Crystal  Symmetry  System  experimental value  Method  Remark  Ionization potential [eV]
(11-20) lanthanum yttrium oxide surface  No. 156  7.6 Å film  -  HSE06@PBE  -  5.35
(110) BiSrBaCl surface  No. 123  6.6 Å film  -  r2SCAN  -  3.41
AlIn5Te6  -  two-dimensional structure  -  AM05  doubtful  5.18
(11-20) InAlYN3 surface  No. 156  9.7 Å film  -  PBEsol  -  3.80
HfGeO4  Cmmm  (100) surface, 9.9 Å film  -  r2SCAN  -  7.96
(11-20) AlB2P2Sb surface  No. 156  3.6 Å film  -  PBE  -  5.31
In2AsSb  P3m1  (11-20) surface, 4.4 Å film  -  PBEsol  -  5.15
(111) cesium hexaiodostannate double perovskite surface  -  7.0 Å film  Cs2SnI6 (Fm-3m): ionisation energy = 5.94 eV (powder, 300 K, UPS)  HSE06@PBE  -  6.41
(100) K2NiF4-type ZrBa2S4 surface  -  4.9 Å film  -  HSE06@PBE  -  5.41
Pb3SnTe2Se2  -  two-dimensional structure  -  WC  doubtful  4.24
(110) ordered Hf0.5Ti0.5O2 surface  No. 109  9.4 Å film  -  PW91  -  7.67
(110) β-silicon carbide surface  -  12.3 Å film, hydrogen-capped  -  PBE  -  5.07
(110) AgBa2Sb surface  No. 225  8.7 Å film  -  PBEsol  -  2.92
ordered Mg0.5Zn0.5Cl2  No. 12  two-dimensional structure, 2 layers  -  PBEsol+D3(BJ)  -  8.06
arsenic selenide  -  neutral As on the Se site (site 1 of 2) in a sheet, 30-atom cell  -  RPBE  -  4.76
HfO2  Pca21  (100) surface, 13.2 Å film  -  r2SCAN  -  7.39
MgCdZn2O4  Cm  (010) surface, 8.3 Å film  -  PBEsol  -  5.74
HfSSe  P3m1  sheet, 3 layers  -  HSE06@PBE  doubtful  6.17
silicon nitride  -  thin (0001)-oriented layer, about 7 Å thick  -  r2SCAN  -  6.00
ordered AlTe0.5Se0.5  No. 160  two-dimensional structure, 1 layer  -  PBE+D3(BJ)  doubtful  5.18
Sn5S9Se  Cm  sheet, 1 layer  -  LDA  doubtful  6.47
3R-MoSSe  No. 160  two-dimensional structure, 2 layers  -  rVV10  doubtful  4.70
(11-20) ordered GaP0.5As0.5 surface  No. 156  7.8 Å film  -  PBEsol  -  5.35
sodium hexabromorhenate  -  two-dimensional structure  -  PBEsol  -  6.21